First-principles data

[GGA-PBEsol] LaSc2RuO6 in No. 146, substitutional Sn impurity at the Ru site (SnRu), 1 in 4: cell length a = 5.468 Å, c-axis length = 14.47 Å, mean dopant–neighbour distance over the 6 closest atoms = 2.097 Å, per-atom volume change ΔV/V0 = 1.048 %
[LDA] InGa2N3 in No. 156, substitutional As impurity at the N site (AsN) (next to 1 Ga and 3 In), 1 in 12: cell length a = 3.313 Å, c-axis length = 8.289 Å, mean dopant–neighbour distance over the 4 closest atoms = 2.343 Å, per-atom volume change ΔV/V0 = 5.994 %
[GGA-PBEsol] MgGa2O4 in R3m: cell length a = 5.898 Å, c-axis length = 14.39 Å
[GGA-PBEsol] PdAu in P2/m: cell length a = 4.860 Å, cell length b = 2.817 Å, c-axis length = 6.898 Å, crystallographic density Dx = 16.00 g cm⁻³, mean distance to the closest neighbouring atom = 2.788 Å, β (conventional cell) = 90.10 deg
[GGA-PBEsol] TaNbCN in Pm: cell length a = 5.147 Å, cell length b = 2.851 Å, c-axis length = 5.963 Å, β (conventional cell) = 90.01 deg
[GGA-PBEsol] TiMoCo in No. 46, substitutional Pt impurity at the Co site (PtCo), 1 in 8: cell length a = 4.831 Å, cell length b = 5.882 Å, c-axis length = 5.925 Å, mean dopant–neighbour distance over the 10 closest atoms = 2.578 Å, per-atom volume change ΔV/V0 = 2.274 %
[GGA-PBE] In4P3N in No. 215: cell length a = 5.730 Å
[GGA-PBE] orthorhombic PtSi in Pnma: cell length a = 5.649 Å, cell length b = 3.626 Å, c-axis length = 5.989 Å, crystallographic density Dx = 12.09 g cm⁻³, mean distance to the closest neighbouring atom = 2.436 Å, smallest interatomic separation = 2.436 Å [measured: a = 5.577 Å (diffraction, on the paper's own axes), density 12.394 g/cm³ (MnP type, X-ray density)]
[PBE+D3(BJ)] NbW2MoSe8 in No. 25: cell length a = 3.315 Å, cell length b = 12.62 Å, c-axis length = 5.741 Å
[GGA-PBE] W2As3 in No. 12, substitutional Si impurity at the As site (SiAs) (site 2 of 3), 8.33% Si: cell length a = 13.44 Å, cell length b = 3.284 Å, c-axis length = 9.671 Å, mean dopant–neighbour distance over the 4 closest atoms = 2.564 Å, per-atom volume change ΔV/V0 = -0.978 %
[r²SCAN+D3(BJ)] In8TeSSe6 in No. 160, substitutional As impurity at the Se site (AsSe) (site 1 of 2), 1 in 12: cell length a = 8.134 Å, c-axis length = 25.01 Å, mean dopant–neighbour distance over the 3 closest atoms = 2.580 Å, per-atom volume change ΔV/V0 = -0.770 %
[GGA-PBE] ordered Hf0.5Ti0.5N in No. 123: cell length a = 3.125 Å, c-axis length = 4.409 Å, crystallographic density Dx = 9.812 g cm⁻³, mean distance to the closest neighbouring atom = 2.204 Å, smallest interatomic separation = 2.204 Å
[PBE+D3(BJ)] ZrMoS4 in No. 187, substitutional P impurity at the S site (PS) (next to 3 Zr), under -1.6% of biaxial strain in the (0001) plane, 1 in 16: cell length a = 3.284 Å, c-axis length = 12.07 Å, mean dopant–neighbour distance over the 3 closest atoms = 2.593 Å, per-atom volume change ΔV/V0 = -0.149 %
[LDA] Ba2CaIrO6 in Fm-3m, K substituting for Ba, 1 in 6: cell length a = 8.242 Å, mean dopant–neighbour distance over the 12 closest atoms = 2.950 Å, per-atom volume change ΔV/V0 = -0.449 %
[GGA-PBEsol] TiMoSi2 in No. 11: cell length a = 4.836 Å, cell length b = 3.985 Å, c-axis length = 5.905 Å, crystallographic density Dx = 5.838 g cm⁻³, mean distance to the closest neighbouring atom = 2.508 Å, β (conventional cell) = 91.36 deg
[GGA-PBEsol] ordered Mg0.5Cd0.5Te in No. 115, substitutional I impurity at the Te site (ITe), 1 in 16: cell length a = 4.620 Å, c-axis length = 6.463 Å, mean dopant–neighbour distance over the 4 closest atoms = 3.030 Å, per-atom volume change ΔV/V0 = 2.074 %